According to a learned potential, Reuss's bound at 300 K, on a structure that the potential relaxed and DFT didn't, cubic intermetallic GdMgAg2 (space group #225) has a Reuss bulk modulus at 300 K by a learned potential of 66.2 GPa. At the PET-OMAD, Reuss's bound at 300 K (on a structure that the potential relaxed and DFT didn't) level, Co2O3 (space group R-3c) shows a Reuss bulk modulus at 300 K by a learned potential of 261 GPa. At the PET-MAD, Reuss's bound at 300 K (on a structure that the potential relaxed and DFT didn't) level, monoclinic Ba(OH)2·H2O (space group #6) shows a Reuss bulk modulus at 300 K by a learned potential of 37 GPa. At the PET-OMAD, Reuss's bound at 300 K (on a structure that the potential relaxed and DFT didn't) level, dolomite-type SrSnB2O6 (space group #148) shows a Reuss bulk modulus at 300 K by a learned potential of 101 GPa. According to a learned potential, Reuss's bound at 300 K, on a structure that the potential relaxed and DFT didn't, LaNbO4 (space group I41/amd) has a Reuss bulk modulus at 300 K by a learned potential of 117.5 GPa. When LaNbO4 (C2/c) is measured, the bulk modulus is 111 GPa (high-pressure study to 3.3 GPa). According to a learned potential, Reuss's bound at 300 K, on a structure that the potential relaxed and DFT didn't, La2SmV3O12 (space group I41/amd) has a Reuss bulk modulus at 300 K by a learned potential of 118 GPa. According to a learned potential, Reuss's bound at 300 K, on a structure that the potential relaxed and DFT didn't, triclinic SrBa2Si3O9 (space group #2) has a Reuss bulk modulus at 300 K by a learned potential of 71.8 GPa. According to PET-OMat, Reuss's bound at 300 K (on a structure that the potential relaxed and DFT didn't), rhombohedral magnesium nickel oxide (Mg4NiO5) (space group #166) has a Reuss bulk modulus at 300 K by a learned potential of 151 GPa.